Ca3CoMnO6 (R-3c): theory against experiment

Volume. Calculations give 11.44 Å³/atom with r2SCAN, 11.57 Å³/atom with PET-OMat-S+D3(BJ) (machine-learned potential) and 11.22 Å³/atom with PBEsol. In the lab it is 11.58 Å³/atom (diffraction).

Lattice constant a. Calculations give 9.107 Å with r2SCAN. Measurements give 9.131 Å (diffraction).

Lattice constant c. Calculations give 10.48 Å with r2SCAN. Experiment gives 10.582 Å (diffraction) and 10.579 Å (powder, X-ray diffraction).